With HSE06+D3, we obtain for AuAsS (P21) (no spin) a calculated electronic band gap of 0.90 eV. With r2SCAN, we obtain for the barium cerium platinum oxide Ba2CePtO6 (Fm-3m) a calculated electronic band gap of 1.63 eV. Calculations on zircon-type ScVO4 (I41/amd) with DD-RSH-CAM yield a calculated electronic band gap of 5.45 eV. Experiment gives it an optical gap of 3.49 eV (77 K, lowest band of the luminescence excitation spectrum). Calculations on LiSnF3 (P21/c) with HSE06 yield a calculated electronic band gap of 3.97 eV. With an optimally tuned hybrid, we obtain for scandium aluminate perovskite a calculated electronic band gap of 7.63 eV. With DD-r2SCANH with spin-orbit coupling, we obtain for the calcium bismuth oxide CaBi4O9 (P2/c) a calculated electronic band gap of 2.51 eV. Calculations on the tin selenide SnSe3 (P2_1/m) with r2SCAN+rVV10 yield a calculated electronic band gap of 0.00 eV. Calculations on strontium pyroniobate (P-1) with r2SCAN yield a calculated electronic band gap of 3.90 eV. In the lab, Sr2Nb2O7 (phase not stated) shows a band gap of 3.9 eV (indirect, with tail to 3.4 eV, photoelectrolysis quantum efficiency). With r2SCAN, we obtain for Ag7Te2Br3 (Cmc21) a calculated electronic band gap of 1.06 eV. Calculations on the strontium zinc oxide SrZn3O4 (Cm) with r2SCAN yield a calculated electronic band gap of 1.94 eV. With HSE06, we obtain for CdGeTeO6 (P312) a calculated electronic band gap of 3.77 eV. With HSE06, we obtain for delafossite copper scandium oxide (R-3m) a calculated electronic band gap of 3.63 eV. Experimentally, CuScO2 (R-3m) has an optical gap of 3.88 eV (3-layer polytype, powder, UV-vis absorption spectra).